Simulation summary

formula, symmetry, system, theory, remark, result, measured
LiZn3B (lithium zinc boride), P6/mmm, -, MACE-MPA-0 (machine-learned potential), -, formation energy 0.24 eV per atom, -
Hf3N2S3, P-62m, -, PET-OMAD-S (machine-learned potential), -, volume 15.3 Å³ per atom, -
BST50 (BaSrTi2O6), Pm, -, PW91, -, calculated band gap 2.04 eV, "Ba0.5Sr0.5TiO3 (alloy, Pm-3m): optical gap 3.96 eV (film)"
intermetallic TiTaRu2, P4/mmm, under biaxial strain of -1% in the (001) plane, r2SCAN, "doubtful: the average over energy may be far from the value at the Fermi level itself, and can even change the other way", density of states within about 0.2 eV of the Fermi level 0.724 states/eV per atom, -
TiSiC2, P63mc, -, MACE-MPA-0 (machine-learned potential), -, lowest optical phonon at the zone centre (negative if imaginary) 51.75 cm⁻¹, -
niobium arsenide (NbAs), I41md, -, MACE-MPA-0 (machine-learned potential), -, bulk modulus 177 GPa, "bulk modulus 180 GPa (tetragonal, high-pressure XRD)"
MgH4O2Cl2, C2/m, +1.12% [001]/[010] shear strain, HSE06, -, calculated band gap 6.81 eV, -
HfNbO4 (hafnium niobium oxide), P-4m2, -, PBEsol, -, density 8.810 g/cm³; mean distance to the nearest neighbour 2.048 Å; lattice constant a 3.543 Å; lattice constant c 5.037 Å; mean distance from the Nb site to its 4 nearest neighbours 2.038 Å, -
CuAl2-type iron distannide, -, non-spin-polarized, PBEsol, -, volume 17.8 Å³ per atom, "FeSn2 (I4/mcm): volume 18.92 Å³/atom (295 K, diffraction)"
intermetallic KPb2, Fd-3m, -, PBEsol, -, bulk modulus 25 GPa, -
CSi5, I-4m2, -, PET-OMat-S (machine-learned potential), -, bulk modulus 109 GPa, -
Ce2ZrO6 (cerium zirconium oxide), P-3m1, -, SevenNet-0 (machine-learned potential), -, volume 12.8 Å³ per atom, -
SnSb, Pmna, -, SevenNet-l3i5 (machine-learned potential), -, volume 29.0 Å³ per atom, SnSb (Fm-3m): volume 28.79 Å³/atom (diffraction)
intermetallic Fe2CoMn, Imm2, -, PET-OMat-S (machine-learned potential), -, lowest optical phonon at the zone centre (negative if imaginary) 185.0 cm⁻¹, -
LiMnSnO4, Pmc21, spins ferromagnetic, revTPSS, -, largest spin moment on one atom 3.681 μB, -
YAl2Ge2 (yttrium aluminum germanide), P-3m1, -, PET-MAD-S 1.6 (machine-learned potential), -, volume 20.7 Å³ per atom, volume 20.52 Å³/atom (diffraction)